Ba2O6TiZr [Pmm2] was studied in AM05, where its calculated band gap equals 2.40 eV. In the lab, Ba2O6TiZr (alloy, Pm-3m) shows a band gap of 3.3 eV (diffuse reflectance). Co4NiSi10 [Immm] (at a pressure of 8 GPa) was studied in DFT (PBEsol), where its density of states within about 0.4 eV of the Fermi level equals 0.276 states/eV per atom. Within WC, palladium (Pd) [Fm-3m] is found to have an elastic constant C44 of 83.17 GPa. In the lab, Pd (Fm-3m) shows a C44 of 71.37 GPa (single crystal, 293 K, ultrasonic). Within HSE06@PBE, silicon dioxide (SiO2) [P6322] (biaxial ε∥ = +1.2%, (10-10) plane) is found to have a calculated band gap of 7.20 eV. Experimentally, unstrained SiO2 (phase not stated) has a band gap of 9.0 eV (300 K). Within HSE06@PBE, a sheet of NbS2I2 is found to have a calculated smallest direct gap of 2.433 eV. Within PET-MAD-S 1.6 (machine-learned potential), Al3AsP2 [Pmm2] (shear strain of +1.2% between the [001] and [100] directions) is found to have a lowest optical phonon at the zone centre (negative if imaginary) of 76.77 cm⁻¹. SC16 GaAs [Pa-3] (at 2 GPa) was studied in Tersoff (force field) (remark: doubtful: the result may have an error that comes from the set-up or the analysis), where its lowest optical phonon at the zone centre (negative if imaginary) equals 72.52 cm⁻¹. MoSe7TeW3 [P3m1] (+3% axial strain along [1-100] at fixed cross-section) was studied in PBE0@PBE, where its calculated band gap equals 1.79 eV. S4SnTa [P-6m2] was studied in LAK (remark: doubtful: it includes the strain energy of another functional's geometry), where its formation energy equals -0.63 eV per atom. Within r2SCAN+rVV10, Hf3N4Nb [P4/mmm] is found to have a density of states within about 0.2 eV of the Fermi level of 0.331 states/eV per atom. zirconium nitride fluoride (ZrNF) [F-43m] was studied in DFT (PBE), where its calculated smallest direct gap equals 3.827 eV. scheelite hafnium germanate (at a pressure of 20 GPa) was studied in PBE0@PBE, where its calculated smallest direct gap equals 7.592 eV. Within SCAN, CoGe2Pt3Si2 [Pm] is found to have a density of states within about 0.2 eV of the Fermi level of 0.271 states/eV per atom. Within LAK, HfMo [P-6m2] is found to have a density of states within about 0.2 eV of the Fermi level of 0.568 states/eV per atom. Within DFT-LDA, AgGaSeS [I212121] (-1% biaxial strain in the (001) plane) is found to have a calculated smallest direct gap of 0.523 eV. Measurements on AgGaSeS (alloy, I-42d) find a band gap of 2.33 eV (nanostructure, UV-vis absorption edge extrapolation). Within DFT (PBEsol), HfN4Si2 [Pm] (cell parameters taken from GeSi2N4) is found to have a mean distance to the nearest neighbour of 1.734 Å and a mean distance from the Hf site to its 4 nearest neighbours of 1.962 Å. Ba2O6RuTi [P4/mmm] was studied in DFT (PBEsol), where its lowest optical phonon at the zone centre (negative if imaginary) equals 66.13 cm⁻¹. Within SevenNet-0 (machine-learned potential), C5Ta3Ti2 [C2/m] is found to have a formation energy of -0.81 eV per atom. Within LAK, RuNiPt2 [P4/mmm] is found to have a density of states within about 0.2 eV of the Fermi level of 1.481 states/eV per atom and a mean Fermi velocity of 3.128 10⁵ m/s. TaN [P63/mmc] was studied in DFT (PBEsol), where its lowest optical phonon at the zone centre (negative if imaginary) equals 122.5 cm⁻¹. ordered GeS0.5Se0.5 [Pmn21] was studied in r2SCAN+rVV10, where its density equals 4.735 g/cm³ and its mean distance to the nearest neighbour equals 2.479 Å. Within DFT (PBEsol), ordered KCl0.5Br0.5 [R-3m] (biaxial ε∥ = +1.6%, (0001) plane) is found to have a calculated smallest direct gap of 4.327 eV. Within r2SCAN meta-GGA, tungsten mononitride (WN) [P63mc] (biaxial ε∥ = +1%, (0001) plane) is found to have a density of states within about 0.2 eV of the Fermi level of 0.695 states/eV per atom, a mean Fermi velocity of 3.896 10⁵ m/s, an energy relative to the unstrained cell of 3.214 meV/atom and a mean in-plane stress, positive in tension of 4.408 GPa. Within DFT-LDA, CdCuO6Zn4 [Cm] is found to have a calculated band gap of 0.00 eV.